Computed values

At the vdW-DF-cx level, hexagonal close-packed Zn shows a shear modulus (isotropic average) of 44.4 GPa, a Young's modulus of a randomly oriented polycrystal of 112 GPa, an isotropic Poisson ratio ν of 0.260, an elastic stiffness coefficient c$_{11}$ of 199 GPa, an elastic stiffness coefficient c$_{12}$ of 53.5 GPa and an elastic stiffness coefficient c$_{13}$ of 54.8 GPa. As measured, it has a shear modulus of 43.4 GPa (293 K), a Young's modulus of 100 GPa (hexagonal, 293 K), a Poisson's ratio of 0.25 (hcp), a C11 of 161 GPa (hcp, single crystal, 298 K), a C12 of 36.4 GPa (single crystal, 300 K) and a C13 of 53 GPa (single crystal, 300 K). According to optB88-vdW, Cu has a shear modulus (isotropic average) of 47.5 GPa, a Young's modulus of a randomly oriented polycrystal of 128 GPa, an isotropic Poisson ratio ν of 0.347, an elastic stiffness coefficient c$_{11}$ of 174 GPa, an elastic stiffness coefficient c$_{12}$ of 122 GPa and an elastic stiffness coefficient c$_{13}$ of 122 GPa. Measurements on it find a shear modulus of 48.3 GPa (293 K, 99.9% purity), a Young's modulus of 117 GPa (bulk material), a Poisson's ratio of 0.35 (annealed), a C11 of 168 GPa (fcc, single crystal) and a C12 of 121.4 GPa (cubic, single crystal, 298 K). At the r²SCAN0 level, Re$_2$C (P6$_3$/mmc) shows a shear modulus (isotropic average) of 315 GPa, a Young's modulus of a randomly oriented polycrystal of 771 GPa, an isotropic Poisson ratio ν of 0.224, an elastic stiffness coefficient c$_{11}$ of 841 GPa, an elastic stiffness coefficient c$_{12}$ of 258 GPa and an elastic stiffness coefficient c$_{13}$ of 228 GPa. At the DFT (r2SCAN) level, TiOCl (Pmmn) shows a shear modulus (isotropic average) of 21.0 GPa, a Young's modulus of a randomly oriented polycrystal of 51.3 GPa, an isotropic Poisson ratio ν of 0.218, an elastic stiffness coefficient c$_{11}$ of 82.1 GPa, an elastic stiffness coefficient c$_{12}$ of 25.3 GPa and an elastic stiffness coefficient c$_{13}$ of 10.1 GPa. At the r²SCAN+D4 level, Be (P6$_3$/mmc) shows a shear modulus (isotropic average) of 170 GPa, a Young's modulus of a randomly oriented polycrystal of 352 GPa, an isotropic Poisson ratio ν of 0.0364, an elastic stiffness coefficient c$_{11}$ of 334 GPa, an elastic stiffness coefficient c$_{12}$ of 27.8 GPa and an elastic stiffness coefficient c$_{13}$ of 2.3 GPa. When it is measured, the shear modulus is 150 GPa (polycrystal), the Young's modulus is 300 GPa (hcp, 293 K), the Poisson's ratio is 0.05 (isotropic), the C11 is 292.3 GPa (hcp, single crystal, 298 K), the C12 is 26.7 GPa (hcp, single crystal, 298 K) and the C13 is 14 GPa (single crystal, 298 K, adiabatic). According to rVV10, rock-salt KI has a shear modulus (isotropic average) of 6.83 GPa, a Young's modulus of a randomly oriented polycrystal of 17.7 GPa, an isotropic Poisson ratio ν of 0.295, an elastic stiffness coefficient c$_{11}$ of 36.4 GPa, an elastic stiffness coefficient c$_{12}$ of 3.4 GPa and an elastic stiffness coefficient c$_{13}$ of 3.4 GPa. Measurements on it find a shear modulus of 6 GPa, a Young's modulus of 14 GPa, a Poisson's ratio of 0.282 (298 K, adiabatic, Hill average of single-crystal elastic constants, ultrasonic), a C11 of 27 GPa (single crystal, 298 K) and a C12 of 4.3 GPa (cubic, single crystal, 298 K). According to vdW-DF3-opt2, rock-salt NaF (Fm-3m) has a shear modulus (isotropic average) of 33.7 GPa, a Young's modulus of a randomly oriented polycrystal of 82.7 GPa, an isotropic Poisson ratio ν of 0.226, an elastic stiffness coefficient c$_{11}$ of 110 GPa, an elastic stiffness coefficient c$_{12}$ of 20.7 GPa and an elastic stiffness coefficient c$_{13}$ of 20.7 GPa. Experimentally, it has a shear modulus of 31.2 GPa (isotropic average of measured elastic constants), a Young's modulus of 77 GPa (cubic, polycrystal, 293 K), a Poisson's ratio of 0.24, a C11 of 97 GPa (cubic, single crystal, 298 K) and a C12 of 24.2 GPa (single crystal). At the MS2 level, wurtzite AgI shows a shear modulus (isotropic average) of 5.48 GPa, a Young's modulus of a randomly oriented polycrystal of 15.5 GPa, an isotropic Poisson ratio ν of 0.412, an elastic stiffness coefficient c$_{11}$ of 36.8 GPa, an elastic stiffness coefficient c$_{12}$ of 26.6 GPa and an elastic stiffness coefficient c$_{13}$ of 23.6 GPa. Measurements on AgI (P63mc) find a shear modulus of 4.39 GPa (wurtzite, 298 K, Hill average of measured single-crystal constants, ultrasonic pulse), a Young's modulus of 12 GPa (β), a Poisson's ratio of 0.4 (β), a C11 of 29.3 GPa (wurtzite, 298 K), a C12 of 21.3 GPa (wurtzite, 298 K) and a C13 of 19.6 GPa (wurtzite, 298 K). At the rVV10 level, beta-CoAl shows a shear modulus (isotropic average) of 118 GPa, a Young's modulus of a randomly oriented polycrystal of 291 GPa, an isotropic Poisson ratio ν of 0.232, an elastic stiffness coefficient c$_{11}$ of 301 GPa, an elastic stiffness coefficient c$_{12}$ of 121 GPa and an elastic stiffness coefficient c$_{13}$ of 121 GPa. Experimentally, CoAl (Pm-3m) has a Young's modulus of 300 GPa (B2, 250 K). At the B3LYP level, cubic diamond (C) shows a shear modulus (isotropic average) of 546 GPa, a Young's modulus of a randomly oriented polycrystal of 1161 GPa, an isotropic Poisson ratio ν of 0.0638, an elastic stiffness coefficient c$_{11}$ of 1107 GPa, an elastic stiffness coefficient c$_{12}$ of 112 GPa and an elastic stiffness coefficient c$_{13}$ of 112 GPa. As measured, it has a shear modulus of 533.4 GPa (diamond), a Young's modulus of 1200 GPa (diamond, natural diamond), a Poisson's ratio of 0.07 (diamond, 298 K), a C11 of 1040 GPa (diamond) and a C12 of 125 GPa (cubic, single crystal). At the r²SCANh level, zircon-type ZrSiO$_4$ shows a shear modulus (isotropic average) of 109 GPa, a Young's modulus of a randomly oriented polycrystal of 283 GPa, an isotropic Poisson ratio ν of 0.297, an elastic stiffness coefficient c$_{11}$ of 429 GPa, an elastic stiffness coefficient c$_{12}$ of 68.5 GPa and an elastic stiffness coefficient c$_{13}$ of 158 GPa. Experimentally, it has a shear modulus of 109.3 GPa (single crystal, 295 K, Voigt-Reuss-Hill average of measured adiabatic elastic constants), a Young's modulus of 195 GPa (zircon, ceramic, 298 K, monolithic, average of four samples, flexure load-deflection), a Poisson's ratio of 0.25 (zircon, 298 K), a C11 of 423 GPa (zircon), a C12 of 75.3 GPa (zircon, 293 K, resonant ultrasound spectroscopy) and a C13 of 149.5 GPa (zircon, single crystal, nonmetamict). At the rVV10 level, Nb shows a shear modulus (isotropic average) of 34.8 GPa, a Young's modulus of a randomly oriented polycrystal of 97.7 GPa, an isotropic Poisson ratio ν of 0.405, an elastic stiffness coefficient c$_{11}$ of 241 GPa, an elastic stiffness coefficient c$_{12}$ of 135 GPa and an elastic stiffness coefficient c$_{13}$ of 135 GPa. In the lab, it shows a shear modulus of 37.7 GPa, a Young's modulus of 105 GPa (bcc), a Poisson's ratio of 0.4 (bcc, 298 K), a C11 of 246.2 GPa (bcc, 298 K) and a C12 of 134 GPa (single crystal, 300 K). At the HSE06+D3 level, h-LuMnO$_3$ (P6$_3$cm) shows a shear modulus (isotropic average) of 84.4 GPa, a Young's modulus of a randomly oriented polycrystal of 220 GPa, an isotropic Poisson ratio ν of 0.301, an elastic stiffness coefficient c$_{11}$ of 251 GPa, an elastic stiffness coefficient c$_{12}$ of 130 GPa and an elastic stiffness coefficient c$_{13}$ of 137 GPa. According to r²SCAN+D3, α-As$_2$Te$_3$ (C2/m) has a shear modulus (isotropic average) of 18.5 GPa, a Young's modulus of a randomly oriented polycrystal of 44.7 GPa, an isotropic Poisson ratio ν of 0.210, an elastic stiffness coefficient c$_{11}$ of 39.3 GPa, an elastic stiffness coefficient c$_{12}$ of 7.6 GPa and an elastic stiffness coefficient c$_{13}$ of 7.9 GPa. At the r²SCAN+D4 level, antifluorite Be$_2$C shows a shear modulus (isotropic average) of 247 GPa, a Young's modulus of a randomly oriented polycrystal of 532 GPa, an isotropic Poisson ratio ν of 0.0766, an elastic stiffness coefficient c$_{11}$ of 612 GPa, an elastic stiffness coefficient c$_{12}$ of 7.8 GPa and an elastic stiffness coefficient c$_{13}$ of 7.8 GPa. Measurements on Be2C (Fm-3m) find a Young's modulus of 313.81 GPa (293 K) and a Poisson's ratio of 0.1. According to r²SCAN+D3, rock-salt CaTe (Fm$\bar{3}$m) has a shear modulus (isotropic average) of 27.7 GPa, a Young's modulus of a randomly oriented polycrystal of 68.1 GPa, an isotropic Poisson ratio ν of 0.228, an elastic stiffness coefficient c$_{11}$ of 97.4 GPa, an elastic stiffness coefficient c$_{12}$ of 13.9 GPa and an elastic stiffness coefficient c$_{13}$ of 13.9 GPa. According to hybrid DFT (HSE06), B2 RuAl (Pm-3m) has a shear modulus (isotropic average) of 116 GPa, a Young's modulus of a randomly oriented polycrystal of 297 GPa, an isotropic Poisson ratio ν of 0.282, an elastic stiffness coefficient c$_{11}$ of 359 GPa, an elastic stiffness coefficient c$_{12}$ of 160 GPa and an elastic stiffness coefficient c$_{13}$ of 160 GPa. In the lab, RuAl (Pm-3m) shows a shear modulus of 106 GPa (polycrystal, experimental column of Table 8), a Young's modulus of 267 GPa (B2) and a Poisson's ratio of 0.28 (polycrystal, experimental column of Table 8). According to r²SCAN0, elpasolite Cs$_2$AgBiCl$_6$ has a shear modulus (isotropic average) of 10.4 GPa, a Young's modulus of a randomly oriented polycrystal of 27.7 GPa, an isotropic Poisson ratio ν of 0.334, an elastic stiffness coefficient c$_{11}$ of 46.0 GPa, an elastic stiffness coefficient c$_{12}$ of 18.7 GPa and an elastic stiffness coefficient c$_{13}$ of 18.7 GPa. In the lab, it shows a C11 of 42.8 GPa (single crystal, 293 K, Brillouin light scattering) and a C12 of 21.2 GPa (single crystal, 293 K, Brillouin light scattering). According to optB86b-vdW, sursassite Mn$_2$Al$_3$Si$_3$O$_{11}$(OH)$_3$ has a shear modulus (isotropic average) of 77.9 GPa, a Young's modulus of a randomly oriented polycrystal of 197 GPa, an isotropic Poisson ratio ν of 0.263, an elastic stiffness coefficient c$_{11}$ of 222 GPa, an elastic stiffness coefficient c$_{12}$ of 90.7 GPa and an elastic stiffness coefficient c$_{13}$ of 84.0 GPa. According to DFT (r2SCAN), CrAs (Pnma) has a shear modulus (isotropic average) of 67.8 GPa, a Young's modulus of a randomly oriented polycrystal of 167 GPa, an isotropic Poisson ratio ν of 0.230, an elastic stiffness coefficient c$_{12}$ of 69.0 GPa, an elastic stiffness coefficient c$_{13}$ of 69.9 GPa and an elastic stiffness coefficient c$_{33}$ of 149 GPa. At the PBE0 level, crednerite CuMnO$_2$ shows a shear modulus (isotropic average) of 46.0 GPa, a Young's modulus of a randomly oriented polycrystal of 122 GPa, an isotropic Poisson ratio ν of 0.332, an elastic stiffness coefficient c$_{11}$ of 119 GPa, an elastic stiffness coefficient c$_{12}$ of 53.9 GPa and an elastic stiffness coefficient c$_{13}$ of 73.3 GPa. According to DFT-PBEsol, CaIrO3 (Cmcm) has a shear modulus (isotropic average) of 75.4 GPa, a Young's modulus of a randomly oriented polycrystal of 198 GPa, an isotropic Poisson ratio ν of 0.312, an elastic stiffness coefficient c$_{11}$ of 396 GPa, an elastic stiffness coefficient c$_{12}$ of 103 GPa and an elastic stiffness coefficient c$_{13}$ of 79.4 GPa. According to revTPSS, alpha-AgGaO$_2$ has a shear modulus (isotropic average) of 40.6 GPa, a Young's modulus of a randomly oriented polycrystal of 112 GPa, an isotropic Poisson ratio ν of 0.377, an elastic stiffness coefficient c$_{11}$ of 241 GPa, an elastic stiffness coefficient c$_{12}$ of 85.4 GPa and an elastic stiffness coefficient c$_{13}$ of 81.8 GPa. At the LAK level, Cr$_2$O$_3$ (R$\bar{3}$c) shows a shear modulus (isotropic average) of 125 GPa, a Young's modulus of a randomly oriented polycrystal of 316 GPa, an isotropic Poisson ratio ν of 0.269, an elastic stiffness coefficient c$_{11}$ of 378 GPa, an elastic stiffness coefficient c$_{12}$ of 144 GPa and an elastic stiffness coefficient c$_{13}$ of 163 GPa. In the lab, it shows a shear modulus of 129 GPa, a Young's modulus of 283 GPa (bulk oxide), a Poisson's ratio of 0.266 (isotropic average of measured elastic constants), a C11 of 374 GPa (eskolaite, 298 K), a C12 of 148 GPa (eskolaite, 298 K) and a C13 of 175 GPa (eskolaite, 298 K). At the B3LYP level, CaZn$_2$ (Imma) shows a shear modulus (isotropic average) of 21.8 GPa, a Young's modulus of a randomly oriented polycrystal of 55.2 GPa, an isotropic Poisson ratio ν of 0.266, an elastic stiffness coefficient c$_{11}$ of 102 GPa, an elastic stiffness coefficient c$_{12}$ of 8.5 GPa and an elastic stiffness coefficient c$_{13}$ of 23.2 GPa. According to r²SCAN+rVV10, Nb2SnC MAX phase (P63/mmc) has a shear modulus (isotropic average) of 86.3 GPa, a Young's modulus of a randomly oriented polycrystal of 223 GPa, an isotropic Poisson ratio ν of 0.289, an elastic stiffness coefficient c$_{11}$ of 269 GPa, an elastic stiffness coefficient c$_{12}$ of 107 GPa and an elastic stiffness coefficient c$_{13}$ of 141 GPa. In the lab, it shows a Young's modulus of 216 GPa. At the DFT-PBE level, helvite (Be$_3$Mn$_4$Si$_3$O$_{12}$S) shows a shear modulus (isotropic average) of 44.2 GPa, a Young's modulus of a randomly oriented polycrystal of 117 GPa, an isotropic Poisson ratio ν of 0.324, an elastic stiffness coefficient c$_{11}$ of 157 GPa, an elastic stiffness coefficient c$_{12}$ of 87.7 GPa and an elastic stiffness coefficient c$_{13}$ of 87.7 GPa. At the B3LYP level, hcp Mg (P6$_3$/mmc) shows a shear modulus (isotropic average) of 19.6 GPa, a Young's modulus of a randomly oriented polycrystal of 49.5 GPa, an isotropic Poisson ratio ν of 0.262, an elastic stiffness coefficient c$_{11}$ of 57.2 GPa, an elastic stiffness coefficient c$_{12}$ of 21.0 GPa and an elastic stiffness coefficient c$_{13}$ of 22.5 GPa. Measurements on Mg (P63/mmc) find a shear modulus of 17 GPa (approximate engineering value), a Young's modulus of 45 GPa (hcp, 298 K), a Poisson's ratio of 0.28 (hcp), a C11 of 59.5 GPa (hexagonal, single crystal, 298 K), a C12 of 25.9 GPa (hcp, single crystal, 298 K, adiabatic) and a C13 of 21.7 GPa (single crystal, 298 K, adiabatic, ultrasonic pulse). According to BLYP, zircon-type HoPO$_4$ has a shear modulus (isotropic average) of 62.4 GPa, a Young's modulus of a randomly oriented polycrystal of 162 GPa, an isotropic Poisson ratio ν of 0.295, an elastic stiffness coefficient c$_{11}$ of 238 GPa, an elastic stiffness coefficient c$_{12}$ of 25.0 GPa and an elastic stiffness coefficient c$_{13}$ of 90.1 GPa. As measured, HoPO4 (I41/amd) has a Young's modulus of 170 GPa (polycrystal, 98% dense) and a Poisson's ratio of 0.299 (polycrystal, 98% dense). According to optB86b-vdW, zircon GdVO$_4$ has a shear modulus (isotropic average) of 45.6 GPa, a Young's modulus of a randomly oriented polycrystal of 122 GPa, an isotropic Poisson ratio ν of 0.342, an elastic stiffness coefficient c$_{11}$ of 233 GPa, an elastic stiffness coefficient c$_{12}$ of 45.9 GPa and an elastic stiffness coefficient c$_{13}$ of 82.1 GPa. At the rVV10 level, AlSb (F-43m) shows a shear modulus (isotropic average) of 28.3 GPa, a Young's modulus of a randomly oriented polycrystal of 71.2 GPa, an isotropic Poisson ratio ν of 0.259, an elastic stiffness coefficient c$_{11}$ of 75.3 GPa, an elastic stiffness coefficient c$_{12}$ of 36.1 GPa and an elastic stiffness coefficient c$_{13}$ of 36.1 GPa. As measured, it has a shear modulus of 32.5 GPa (isotropic average), a Young's modulus of 79.4 GPa (zincblende, isotropic polycrystal average), a Poisson's ratio of 0.268 (isotropic average of measured elastic constants), a C11 of 89.39 GPa (sphalerite, 300 K, ultrasonic wave propagation) and a C12 of 44.27 GPa (single crystal, 300 K). According to SCAN, Nb$_4$AlC$_3$ MAX phase has a shear modulus (isotropic average) of 154 GPa, a Young's modulus of a randomly oriented polycrystal of 376 GPa, an isotropic Poisson ratio ν of 0.223, an elastic stiffness coefficient c$_{11}$ of 446 GPa, an elastic stiffness coefficient c$_{12}$ of 130 GPa and an elastic stiffness coefficient c$_{13}$ of 134 GPa. Experimentally, it has a shear modulus of 127 GPa, a Young's modulus of 306 GPa (413 MAX phase) and a Poisson's ratio of 0.2 (413 MAX phase).